With optPBE-vdW, we obtain for Sr2CN2F2 (No. 164) (-1% uniaxial strain along [1-100]) a calculated band gap of 3.63 eV.
Calculations on TiNb2B4 (No. 71) with hybrid DFT (HSE06) yield an E_f of -1.01 eV atom⁻¹.
With hybrid DFT (HSE06), we obtain for Y2Mn2CoNiGe4 (No. 21) (remark: doubtful: the cell isn't fully relaxed) a net magnetization of 1.04 μ_B/atom.
Calculations on SrZrSe2 (P63/mmc) with SevenNet-l3i5 (machine-learned potential) yield an arithmetic mean of the Voigt and Reuss shear moduli of 33.58 GPa, a modulus of elasticity (Hill average) of 85.50 GPa, a C11 of 91.77 GPa, a C12 of 44.84 GPa, a C13 of 43.28 GPa and a C33 of 123.3 GPa.
With DFT (r2SCAN), we obtain for Cs2Cu2Cl2IBr (No. 38) (remark: without LO-TO splitting) a top zone-centre optical mode of 242 cm⁻¹.
With DFT-PBEsol, we obtain for TiCoCuIn (No. 216) a lowest optical-branch frequency at the BZ center (negative for an imaginary mode) of 121.0 cm⁻¹.
With DFT (LDA), we obtain for Hg7S3SeTe3 (R3m) (on the lattice of Cd7S3SeTe3) a calculated band gap of 0.00 eV.
Calculations on SnGeSi4 (No. 8) with hybrid DFT (HSE06) yield a calculated min. direct gap of 1.177 eV and a mh* (harmonic average over directions) of 0.178 m0.
Calculations on Ga2S2Te (No. 109) (-1.5% uniaxial strain along [100]) with WC yield an average volume per atom of 25.2 Å³/atom.
Calculations on RhCu7 (No. 225) with DFT (r2SCAN) yield a lowest optical-branch frequency at the BZ center (negative for an imaginary mode) of 106.6 cm⁻¹.
Calculations on K4Pd2S5O (No. 8) with BLYP yield a mh* (harmonic average over directions) of 1.666 m0.
Calculations on PNO (No. 9) (+2% biaxial strain in the (001) plane) with hybrid DFT (HSE06) yield a unit-cell parameter a of 6.752 Å, a lattice parameter b of 6.759 Å, a unit cell dimension c of 4.648 Å, a mass per unit volume of 2.567 g cm⁻³, a mean nearest-neighbour distance of 1.564 Å and a min. N–1NN distance of 1.550 Å.
Calculations on Cu4Sn (No. 87) (-1.6% biaxial strain in the (001) plane) with DFT (r2SCAN) yield an average volume per atom of 13.3 Å³/atom.
With DFT-PBEsol, we obtain for LaAuN (P4/nmm) a C33 of 217.4 GPa, a C44 of 53.60 GPa, a direction-averaged Drude plasma frequency of 4.178 eV, a Drude ħω_p (ab-plane component) of 3.769 eV, an intraband plasma frequency ωp (E ∥ c) of 4.894 eV and an orientationally averaged ρλ figure of merit of 17.63 10⁻¹⁶ Ω m².
With optB88-vdW, we obtain for K4PdPtH4 (No. 65) (remark: doubtful) a mh* (harmonic average over directions) of 0.472 m0.
With SCAN, we obtain for In2GaAlP3As (No. 8) a calculated min. direct gap of 1.338 eV.
With DFT-PBEsol, we obtain for L21 Co2FeAl (-1% biaxial strain in the (001) plane) a density of electronic states g(E) within roughly 0.2 eV on either side of the Fermi level of 0.285 states/eV per atom, a mean Fermi velocity ⟨vF⟩ of 5.893 10⁵ m/s, a degree of spin polarisation around EF of 51.00 %, a largest atomic spin magnetic moment of 2.720 μB, a strain energy of 1.780 meV/atom and a mean in-plane stress σ∥ (positive = tensile) of -2.675 GPa. Measurements on CoFe0.5Al0.5 (Pm-3m) find an ordered moment of 2.68 μB (film, 10 nm, for Fe, 300 K, XMCD sum rules).
With DFT (r2SCAN), we obtain for ScPtPd2 (P4/mmm) (at 5 GPa) an average volume per atom of 15.3 Å³/atom.
With DFT-PBEsol, we obtain for HfCoZn (No. 63) (-0.75% uniaxial strain along [100]) a density of electronic states g(E) within roughly 0.2 eV on either side of the Fermi level of 0.532 states/eV per atom, a strain energy of 0.417 meV/atom and a uniaxial stress σ (positive in tension) of -1.214 GPa.
Calculations on In4PAs3 (No. 156) with BEEF-vdW yield an E_f of -0.21 eV atom⁻¹.
Calculations on Ca2MgY3Te3Se3 (No. 8) with hybrid DFT (HSE06) yield a calculated band gap of 0.00 eV.
Calculations on AuInS2 (No. 166) with PET-MAD-S 1.6+D3(BJ) (machine-learned potential) yield a C11 of 79.54 GPa, a C12 of 37.41 GPa, a C13 of 50.84 GPa, a C33 of 250.5 GPa and a C44 of 1.75 GPa.
Calculations on Sr2MgN6C6O6 (No. 148) with DFT-PBEsol yield a lowest optical-branch frequency at the BZ center (negative for an imaginary mode) of 105.5 cm⁻¹, an ε∞ (isotropic average) of 3.468, a polarization-averaged long-wavelength refractive index of 1.862 and a ne − no of -0.327.
With hybrid DFT (HSE06), we obtain for Ti3VC2N2 (R-3m) (remark: doubtful: it includes the strain energy of another functional's geometry) an E_f of -1.24 eV atom⁻¹.
Calculations on La2CoNi5Cu4 (Cmmm) with hybrid DFT (HSE06) (remark: doubtful: it includes the strain energy of another functional's geometry) yield an E_f of -0.22 eV atom⁻¹.
With DFT (r2SCAN), we obtain for Zn2SeTe (R3m) a calculated band gap of 0.89 eV. In experiments on ZnSe0.5Te0.5 (alloy, F-43m), the band gap is 2.3 eV.
Calculations on Ge5Si2C (No. 156) (-1.5% uniaxial strain along [11-20]) with SevenNet-0 (machine-learned potential) (remark: without LO-TO splitting) yield a top zone-centre optical mode of 678 cm⁻¹.
Calculations on Mn6InGaC2 (No. 225) (+2% uniaxial strain along [001]) with AM05 yield a net magnetization of 1.60 μ_B/atom.
Calculations on Cu3CdZn2O6 (P3m1) with DFT-PBEsol (remark: doubtful) yield a largest atomic spin magnetic moment of 0.164 μB.
Calculations on CaMgZnAl (F-43m) (at 1.5 GPa) with DFT (LDA) yield a lowest optical-branch frequency at the BZ center (negative for an imaginary mode) of 125.0 cm⁻¹.
With DFT (r2SCAN), we obtain for In3SbP2As2 (Amm2) (remark: without LO-TO splitting) a top zone-centre optical mode of 292 cm⁻¹.
With HSE06+D3(BJ), we obtain for N2Te3O2 (C2/c) an E_f of 0.32 eV atom⁻¹.